First-principles data

We ran GGA-PBEsol on thortveitite (Sc2Si2O7) (C2/m, #12) (under biaxial strain of +3% in the (001) plane) (remark: doubtful: the differences between the cells may be largely numerical noise or rounding) and found that its average electron effective mass is 2.12 m_0.
When KSrCO3F (P-6m2, #187) (+1.5% strain applied along the [0001] axis) is calculated with r²SCAN, the static dielectric constant κ is 10.1.
We ran rSCAN on rocksalt BaS and found that its Poisson's ratio (Voigt–Reuss–Hill average) is 0.251, its longitudinal sound velocity vl (polycrystalline) is 4.353 km/s, its transverse sound velocity vt of the polycrystalline aggregate is 2.510 km/s and its θD from the mean sound velocity is 257.5 K.
We ran GGA-PBEsol on Hg3Cd3SeTe5 (P3m1, #156) and found that its formation energy is -0.27 eV per atom.
We ran GGA-PBEsol on HfZr2TiSe8 (R3m, #160) and found that its average volume per atom is 20.6 Å^3/atom.
When Ge5Si7 (Cm, #8) (under biaxial strain of +0.5% in the (001) plane) is calculated with GGA-PBEsol, the longest Ge bond length in the first coordination shell is 2.468 angstrom.
When a sheet of InS (-1.5% uniaxial strain in its plane, at right angles to a shortest lattice vector) is calculated with GGA-PBE, the ionisation energy is 6.37 eV.
When YSc2InN4 (Cm, #8) is calculated with revTPSS, the calculated direct gap Eg,dir is 0.748 eV.
We ran GGA-PBEsol on HfW3C2 (P6_3/mmc, #194) ((0001) in-plane biaxial strain of +2%, no out-of-plane cell relaxation) and found that its calculated band gap Eg is 0.00 eV.
When AlVO4 (P-421m) is calculated with DFT-LDA, the calculated band gap Eg is 0.92 eV.
We ran GGA-PBE on Zr3TaSe8 (P2/m) (remark: doubtful: the average over energy may be far from the value at the Fermi level itself, and can even change the other way) and found that its mean density of states in a window of roughly ±0.4 eV centred on EF is 0.287 states/eV per atom.
We ran PET-OMat-S (machine-learned potential) on Co3Ni4Cu (P4mm) and found that its average volume per atom is 10.9 Å^3/atom.
When HfSi5N8 (R-3m, #166) is calculated with r²SCAN, the static dielectric constant κ is 19.5.
When wurtzite AlN (+1.6% strain applied along the [0001] axis) is calculated with r²SCAN, the average electron effective mass is 0.30 m_0.
When CuScNF (P3m1) is calculated with BLYP (remark: doubtful), the orientationally averaged effective hole mass (harmonic average) is 5.692 m_0.
We ran GGA-PBEsol on SrIn2 (P6/mmm, #191) (remark: doubtful: it relaxed to a cell whose proportions differ from the given one's by over 8%) and found that its incompressibility is 34 GPa.
We ran DFT-LDA on HfNbCN (R3m, #160) (+3% strain applied along the [1-100] axis) and found that its mean density of states in a window of roughly ±0.2 eV centred on EF is 0.328 states/eV per atom, its average vF is 6.795 10⁵ m/s, its strain energy is 13.66 meV per atom and its tension-positive uniaxial stress is 13.25 GPa.
When H4AsF (P63mc) is calculated with GGA-PBEsol (remark: doubtful), the average volume per atom is 25.0 Å^3/atom.
When Ca2Sn2O5Te (I422, #97) (P = 2 GPa) is calculated with MACE-MPA-0 (machine-learned potential), the average volume per atom is 15.9 Å^3/atom.
When Hf3NbN4 (Pm-3m, #221) is calculated with PET-OMAD-S (machine-learned potential), the formation energy is -1.75 eV per atom.
We ran GGA-PBE on HgSbS2 (R-3m) and found that its average volume per atom is 23.9 Å^3/atom.
We ran PBE+U on Li6Fe5CoO12 (C2/m) and found that its formation energy is -1.89 eV per atom.
We ran DFT-LDA on GaAl2P3 (P3m1, #156) (under biaxial strain of -0.8% in the (0001) plane) and found that its lattice parameter a is 3.802 angstrom, its lattice constant c is 9.429 angstrom, its volumetric mass density is 3.047 g/cm³, its nearest-neighbor distance averaged over all atoms is 2.335 angstrom, its minimum first-shell distance around Al is 2.336 angstrom and its longest Al bond length in the first coordination shell is 2.353 angstrom.
As measured, TiTe2 (P-3m1) has a density of 6.24 g/cm³ and a = 3.777, c = 6.498 Å (diffraction structure refinement). We ran PBE+D3(BJ) on 1T-TiTe2 and found that its volumetric mass density is 6.677 g/cm³, its nearest-neighbor distance averaged over all atoms is 2.748 angstrom, its lattice parameter a is 3.694 angstrom, its lattice constant c is 6.378 angstrom and its mean distance d_avg of the 6 nearest atoms from the Ti site is 2.748 angstrom.
When FeSi-type CrSi (+1% strain applied along the [111] axis) is calculated with CHGNet 0.3.0 (machine-learned potential), the strain energy is 0.260 meV per atom and the tension-positive uniaxial stress is 0.751 GPa.
When CsGeI3 (P2_1/m, #11) is calculated with DFT-LDA (remark: doubtful: it includes the strain energy of another functional's geometry), the formation energy is -1.05 eV per atom.
We ran B3LYP on Sn3Si5 (P-43m) (-1.2% uniaxial strain along [111]) and found that its calculated band gap Eg is 1.58 eV.
When AgCu5Sn2 (Pmm2, #25) ((001) in-plane biaxial strain of +1.6%, no out-of-plane cell relaxation) is calculated with r²SCAN (remark: doubtful: the k-mesh, or the interpolation on it, may be too coarse), the minimum first-shell distance around Cu is 2.614 angstrom and the longest Cu bond length in the first coordination shell is 3.269 angstrom.
When ZrTi6N7 (C2/m) (+1.6% biaxial strain in the (001) plane, other dimensions held) is calculated with vdW-DF-cx, the mean density of states in a window of roughly ±0.4 eV centred on EF is 0.439 states/eV per atom.
We ran HSE06@PBE on Cs2TeCl6 (Fm-3m, #225) (same cell size and shape as Rb2TeCl6) and found that its calculated direct gap Eg,dir is 3.550 eV.
We ran GGA-PBEsol on ZrSiC2 (P6_3mc, #186) and found that its GH is 44.41 GPa, its VRH-averaged elastic modulus E is 122.3 GPa, its elastic modulus C11 is 275.3 GPa, its elastic modulus C12 is 94.40 GPa and its elastic modulus C13 is 125.4 GPa.
When Nb3WO8 (Cmmm) (at 3 GPa) is calculated with r²SCAN, the longest W bond length in the first coordination shell is 2.027 angstrom and the change in cell volume is -1.133 %.